HSE06 predicts that Zr$_{2}$BAs in Cmcm has a volume of 16.7 Å³ per atom. r²SCAN+rVV10 predicts that WSbBi in I4/mmm (+0.8% uniaxial deformation along [001]) has a volume of 25.8 Å³ per atom. WC gives ZnBa$_{2}$P$_{2}$ in Cmc2$_{1}$ (remark: doubtful: it includes the strain energy of another functional's geometry) a formation energy of -0.96 eV per atom. PBEsol+DMFT gives NiCo$_{3}$ in I4/mmm a theoretical band gap of 0.00 eV. HSE06 predicts that NpI$_{3}$ (neptunium(III) iodide) in P6$_{3}$/m (remark: not the ground state) has a mean electron effective mass of 0.74 electron masses. LDA predicts that CdZn3O4 in P-4m2 has a volume of 12.3 Å³ per atom. HISS gives MoZr$_{8}$ in I4/mmm a density of states within about 0.2 eV of the Fermi level of 1.273 states/eV per atom. AM05 predicts that CsK2I3 in P-3m1 has a mean electron effective mass of 0.35 electron masses. PET-OMat-S (machine-learned potential) predicts that InAlBSb3 in Cc has a longitudinal speed of sound in a polycrystal of 4.226 km/s, a transverse speed of sound in a polycrystal of 2.381 km/s and an elastic Debye temperature of 260.9 K. MS0 predicts that Fe$_{2}$AsTe in P6$_{3}$/mmc has a density of states within about 0.2 eV of the Fermi level of 0.770 states/eV per atom, a spin polarisation near the Fermi level of -7.93 % and a largest spin moment on one atom of 1.416 μB. HSE06 predicts that AlB2N2P in P3m1 (at 6 GPa) has a change in volume of -2.571 %. LDA predicts that InCu$_{2}$AgPd$_{2}$ in P$\bar{6}$m2 (under an applied pressure of 12 GPa) has a theoretical band gap of 0.00 eV. PBEsol predicts that Ba$_{2}$Cs$_{2}$PAs in P4mm has a volume of 42.5 Å³ per atom. MS0 gives wurtzite MgTe in P63mc (-4.5% uniaxial strain along [11-20]) a volume of 33.4 Å³ per atom. When unstrained MgTe (P63mc) is measured, the volume is 32.42 Å³/atom (diffraction). r²SCAN+rVV10 predicts that Pt$_{6}$MnLi$_{5}$ in Immm (in the Mg$_{5}$MnPt$_{6}$ lattice) has a density of states within about 0.4 eV of the Fermi level of 0.463 states/eV per atom, a spin polarisation near the Fermi level of 14.02 % and a largest spin moment on one atom of 4.100 μB. HSE06 gives Al$_{2}$HgPo$_{4}$ in I$\bar{4}$ (+2% equibiaxial strain in (001)) a theoretical band gap of 0.83 eV.